DFT results

HSE06 predicts that a neutral Se interstitial in Sc4CSe3 [Cmmm] (32-atom cell, from the pure elements) (remark: doubtful: it includes the strain energy of another functional's geometry) has a formation energy E_f of 1.92 eV.
HISS gives a (11-20)-oriented hexagonal YMnC2 surface [P63/mmc, no. 194] (8.4 Å film) an electronic density of states near the Fermi level (within about 0.2 eV) of 0.256 states/eV per atom and a DOS spin polarization near EF of -27.38 %.
RPA@r²SCAN gives monoclinic Mg2ZnV2O8 [C2/m, no. 12] an E_mix (ref. Mg3V2O8 and Zn3V2O8, both R-3m) of -5.970 meV/atom.
HSE06 predicts that orthorhombic BaZn2O3 [Immm, no. 71] has a calculated E_gap of 3.09 eV.
r²SCAN+SOC gives a (010)-oriented monoclinic Sn5BiSe6 surface [C2/m, no. 12] (18.6 Å film) a workfunction of 3.96 eV.
r²SCAN+rVV10 gives a neutral N monovacancy (V_N) (site 8 of 8) in monoclinic Sc2In3Ga3N8 [Cm, no. 8] (32-atom cell, from the pure elements) (remark: doubtful: it includes the strain energy of another functional's geometry) a formation energy E_f of 2.94 eV.
r²SCAN+SOC gives a (11-20)-oriented rhombohedral Y4PtZn2Al surface [R-3m, no. 166] (12.4 Å film) a workfunction of 3.60 eV.
r2SCAN predicts that monoclinic Lu4SO7 [Cm, no. 8] has an elastic Debye temperature θD of 340.8 K.
MACE-MPA-0 (machine-learned potential) predicts that monoclinic Ba2HfZr2O8 [C2/m, no. 12] has a shear modulus (VRH average) of 36.83 GPa, an isotropic Young's modulus in the Voigt–Reuss–Hill (VRH) scheme of 98.03 GPa, a largest normal-mode wavenumber at the simulation cell's Brillouin-zone center of 619.9 cm-1, an E_mix (ref. Ba2Hf3O8 and Ba2Zr3O8, both C2/m) of -2.841 meV/atom, a Poisson's ratio νH in the Hill approximation of 0.331 and a polycrystalline longitudinal sound velocity of 5.045 km/s.
r2SCAN predicts that a Fe-for-Co substitution (Fe_Co) in orthorhombic SrCo2Ga3 [Cmcm, no. 63] (1 in 8) (remark: doubtful: the cells may be in different spin or electronic states, so their differences needn't come from the stated change) has an electronic density of states near the Fermi level (within about 0.4 eV) of 0.481 states/eV per atom and a net spin magnetic moment per cell of 12.05 μB.
r2SCAN gives tetragonal MgLa2Zn3 [P4/mmm, no. 123] an electronic density of states near the Fermi level (within about 0.4 eV) of 0.708 states/eV per atom, an elastic tensor component C11 of 50.30 GPa, an elastic tensor component C12 of 37.33 GPa, an elastic tensor component C13 of 47.80 GPa and an elastic tensor component C44 of 28.51 GPa.
HSEsol predicts that a film with its surfaces parallel to the (010) planes of Sc5HfZn6 (about 14 Å thick ({110} on the underlying cubic axes), with Zr for the outermost Sc) has an electronic density of states near the Fermi level (within about 0.2 eV) of 0.678 states/eV per atom.
r2SCAN gives Y3RuAl3Sn2 [P-62m] an electronic density of states near the Fermi level (within about 0.2 eV) of 0.292 states/eV per atom.
MACE-MPA-0 (machine-learned potential) predicts that trigonal ScAgSe2 [P-3m1, no. 164] has an incompressibility of 61 GPa.
HSEsol gives a (100)-oriented tetragonal GeSi3 surface [P-4m2, no. 115] (13.6 Å film, hydrogen-capped) an EA of 3.47 eV.
rVV10 gives an ultrathin sheet of tetragonal zirconium monotelluride [P4/nmm, no. 129] (3 layers) a cleavage energy of 0.63 J m-2.
PBEsol predicts that the (010) surface of NbMoAl6 [C2/m] (9.7 Å film) has a total magnetic moment per atom of 0.00 μ_B/atom.
When MgNi2H3 (Cmce) is measured, a = 4.59, b = 8.794, c = 4.686 Å (on the paper's own axes). r2SCAN predicts that MgNi2H3 [Cmce] has a unit-cell parameter a of 4.460 Å, a b of 8.756 Å, a length of lattice vector c of 4.638 Å, a density of 5.306 g cm⁻³, an avg. NN distance rNN of 1.756 Å and a min. internuclear distance of 1.632 Å.
PBEsol gives orthorhombic Ga3AlPSb3 [Pmm2, no. 25] a calculated E_gap (HOMO-LUMO) of 0.128 eV.
LDA gives a Bi-for-Te substitution (Bi_Te) in 1T-titanium ditelluride (1 in 18) (remark: doubtful: it includes the strain energy of another functional's geometry) a substitution energy of 1.12 eV.
r2SCAN predicts that the (100) surface of SrMg2Zn2 [I4/mmm] (6.6 Å film) has an avg. NN distance rNN of 2.770 Å, a slab thickness d between the centres of the outermost atoms of 4.200 Å and a min. internuclear distance of 2.479 Å.
EAM (force field) gives orthorhombic ZrPd2Cu [Pmmn, no. 59] an incompressibility of 157 GPa.
PBEsol gives tetragonal Pd10Au2SbAs [I4/mmm, no. 139] a heat of formation of -0.23 eV/atom.
HSE06 predicts that monoclinic Ni7In3 [C2/m, no. 12] has a calculated E_gap of 0.00 eV.
HSE03 gives a neutral Ga-on-As antisite (next to 4 Ga) in Ga4Al4N5As3 [Cm] (32-atom cell) an electronic density of states near the Fermi level (within about 0.4 eV) of 0.083 states/eV per atom.
HSE06 gives tetragonal La5CS4 [I4/m, no. 87] a calculated E_gap of 0.00 eV.
HSE06 predicts that a W-for-Pd substitution (W_Pd) in orthorhombic Pd2B [Pnnm, no. 58] (1 in 16) has a substitution energy of 2.61 eV.
PBEsol predicts that a Ti-for-Pd substitution (Ti_Pd) in orthorhombic palladium monosilicide (1 in 16) has a substitution energy of 0.59 eV.
r²SCAN+D3(BJ) gives a sheet of Hf2Sn3Se10 [C2/m] (2 layers) an EA of 5.85 eV.
PBEsol predicts that a (100)-oriented tetragonal HfZrCN surface [I-4m2, no. 119] (6.9 Å film) (remark: doubtful) has an electronic density of states near the Fermi level (within about 0.2 eV) of 0.277 states/eV per atom.
PBEsol predicts that a (11-20)-oriented trigonal NiAl5 surface [P-3m1, no. 164] (4.2 Å film) has a workfunction of 4.40 eV.
SCAN+rVV10 gives an Al-for-Ge substitution (Al_Ge) in tetragonal Na2BeGeSe4 [I-4, no. 82] (1 in 4) (remark: doubtful: it includes the strain energy of another functional's geometry) a substitution energy of -0.59 eV.